MoPt [Pmma], -1% uniaxial strain along [001] / DFT (PBEsol) / mean atomic volume: 14.8 Å^3/atom
PbGaTi₄ [P6̄m2] / PET-MAD-S 1.6 (machine-learned potential) (remark: without LO-TO splitting) / highest Γ-point phonon frequency: 288 cm-1
L10 IrNb, uniaxial [100] strain of -1.5%, laterally clamped / DFT (r2SCAN) / DOS within ~0.2 eV of E_F: 0.767 states/eV per atom / avg. Fermi velocity v_F: 6.523 10⁵ m/s / energy relative to the unstrained structure: 5.561 meV per atom / longitudinal stress in uniaxial tension (+) or compression (−): -7.498 GPa
ScY₃Mg₂ [P4/mmm], [100] axis strained uniaxially by -3% / DFT (r2SCAN) / DOS within ~0.2 eV of E_F: 1.269 states/eV per atom / energy relative to the unstrained structure: 2.597 meV per atom / longitudinal stress in uniaxial tension (+) or compression (−): -1.122 GPa
Sn₂HgPb₂S₅ [R3̄m] / DFT (PBEsol) / mean atomic volume: 23.7 Å^3/atom
phi-AgIn2 [I4/mcm], -4.5% biaxial strain in the (110) plane, other dimensions held / PET-OMAD-S (machine-learned potential) (remark: without LO-TO splitting) / highest Γ-point phonon frequency: 239 cm-1
CdCaBaAs₂ [Cmc2₁] / DFT (PBEsol) / lowest zone-center optical phonon frequency (negative if imaginary): 60.47 cm-1
Al2Cu [C2/c] / DFT (r2SCAN) / length of lattice vector a: 4.631 Å / cell length b: 8.162 Å / c lattice constant: 4.832 Å / mass per unit volume: 4.564 g cm⁻³ / mean NN distance: 2.664 Å / ∠(a, c) of the conventional cell: 110.6 °; vs lab value: Al2Cu (I4/mcm): density = 4.35 g/cm³
GaZnCa [P6₃/mmc] / HSEsol / calculated energy gap: 0.00 eV
cadmium oxide [Fm3̄m] / SCAN / DOS within ~0.2 eV of E_F: 0.060 states/eV per atom
L12 Rh₃Zr / DFT (PBEsol) (remark: without LO-TO splitting) / highest Γ-point phonon frequency: 216 cm-1
NbZrCN [P2₁/m] / HISS / DOS within ~0.2 eV of E_F: 0.264 states/eV per atom
CuIn3P2Te2 [P-4m2] / PET-OMat-S+D3(BJ) (machine-learned potential) / ΔE_f: -0.18 eV per atom
PtAl [C2/m] / DFT (r2SCAN) / calculated energy gap: 0.00 eV; vs lab value: PtAl (cubic chiral B20 (FeSi type), P213): band gap = 0 eV (metallic, no gap)
Al₂Cl₂IBr₃ [P1] / r2SCAN+D3(BJ) / CBM effective mass: 0.90 m0
HgAg₂SiSTe₃ [Cm] / DFT (PBEsol) / ΔE_f: -0.13 eV per atom
Tl₃SCl [C2/m] / DFT (PBEsol) (remark: doubtful: it includes the strain energy of another functional's geometry) / ΔE_f: -0.51 eV per atom
Al₄GeSb₂Te [I4̄2m] / DFT (LDA) / calculated energy gap: 0.97 eV
Sn₂AuNi₃ [P3̄m1] / DFT (LDA) / mean atomic volume: 14.4 Å^3/atom
Ti₃WSi₄ [Pmm2] / DFT (PBEsol) (remark: without LO-TO splitting) / highest Γ-point phonon frequency: 435 cm-1
KNa3Se2 [P-4m2] / DFT (PBEsol) / mean atomic volume: 28.8 Å^3/atom
Ba3La [P-6m2] / hybrid DFT (HSE06) / lowest zone-center optical phonon frequency (negative if imaginary): 20.68 cm-1
CuMoTi [P4/nmm] / DFT (r2SCAN) / mean atomic volume: 14.5 Å^3/atom
MnPtNi₂ [P4/mmm] / MACE-MPA-0 (machine-learned potential) / mean atomic volume: 12.9 Å^3/atom
ZnAgMg₂Ba [I4mm] / SOGGA / ΔE_f: -0.13 eV per atom
InWTi₂ [P4/mmm] / WC / mean atomic volume: 17.0 Å^3/atom
SnGaV₄C₂ [P6̄m2] / hybrid DFT (HSE06) / lowest zone-center optical phonon frequency (negative if imaginary): 89.51 cm-1
TaLaBa₂O₆ [C2/m] / DFT (r2SCAN) / lowest zone-center optical phonon frequency (negative if imaginary): 62.52 cm-1 / average ε_∞: 4.312 / polarization-averaged long-wavelength refractive index: 2.077
MoMgSrBaO₆ [F4̄3m] / MACE-MPA-0 (machine-learned potential) / bulk modulus B_0: 123 GPa
InGaP2 [Cmmm], at 3 GPa / LDA (VWN) (remark: doubtful: the result may owe much to the strain of another method's geometry) / calculated energy gap: 0.92 eV; vs lab value: Ga0.5In0.5P (alloy, F-43m) at ambient pressure: band gap = 1.9 eV (298 K, direct, random alloy (disordered Ga/In))
Al₃BN₃P [P3m1] / DFT (PBEsol) / mean atomic volume: 10.9 Å^3/atom
Zr₆CSb [R3̄] / vdW-DF-cx / mean atomic volume: 20.5 Å^3/atom